DFT results

## ScNbO4 (Cmmm), +3.6% shear strain between [100] and [001]
HSEsol results
theoretical band-gap energy: 3.49 eV
lab value: unstrained ScNbO4 (monoclinic wolframite-type, P2/c): band gap = 4.8 eV (powder, UV-vis diffuse reflectance)

## TiO2-II (Pbcn, #60), ε = +1.6% along [001], all other strain components zero
DFT (PBEsol) results
lowest optical phonon frequency at Γ (imaginary shown as negative): 135.5 cm⁻¹
average electronic part of the relative permittivity: 7.586
mean long-wavelength refractive index: 2.754
lab value: unstrained TiO2 (anatase, I41/amd): refractive index = 2.55 (visible); unstrained TiO2 (rutile, P42/mnm): electronic permittivity = 7.37 (weighted mean over directions)

## MoSSe, sheet
DFT-LDA results
theoretical band-gap energy: 1.59 eV

## trigonal Ga3Al3As5P (P3m1, #156)
DFT (PBE) results
orientationally averaged effective hole mass (harmonic average): 0.178 m0

## tetragonal Ba2TiSnO6 (P4/mmm, #123), -2.4% [001] uniaxial strain
SCAN results
remark: doubtful
orientationally averaged effective hole mass (harmonic average): 1.151 m0

## orthorhombic ordered Sn0.5Ge0.5O2 (Cmmm, #65)
HSE06@PBE results
theoretical minimum direct band gap: 2.762 eV

## hexagonal ordered Sn1.5Si1.5N4 (P-6, #174)
PET-MAD-S 1.6 (machine-learned potential) results
V/N: 13.1 A^3/atom

## tetragonal ordered Sc0.25Ga0.25Al0.5N (P-42m, #111), (001) plane strained biaxially by +0.8%
DFT (PBEsol) results
ε_zz (z normal to the (001) plane): -1.019 %

## rhombohedral Bi2FeAlO6 (R3, #146), -0.5% [0001] uniaxial strain
DFT (PBEsol) results
remark: not the ground state
largest atomic spin magnetic moment: 3.950 μB
strain energy: 0.203 meV per atom
applied uniaxial stress (σ > 0 for tension): -0.777 GPa

## monoclinic Hf2TiVO8 (Cm, #8), -1.5% [001] uniaxial strain
CHGNet 0.3.0+D3(BJ) (machine-learned potential) results
strain energy: 1.237 meV per atom
applied uniaxial stress (σ > 0 for tension): -1.918 GPa

## tetragonal ordered W0.875Mo0.125 (P-4m2, #115)
r2SCAN meta-GGA results
remark: doubtful
electronic density of states near the Fermi level (within about 0.2 eV): 0.347 states/eV per atom

## orthorhombic Si4CGe3 (Amm2, #38), ε = +3% along [100], all other strain components zero
vdW-DF-cx results
electronic density of states near the Fermi level (within about 0.2 eV): 0.133 states/eV per atom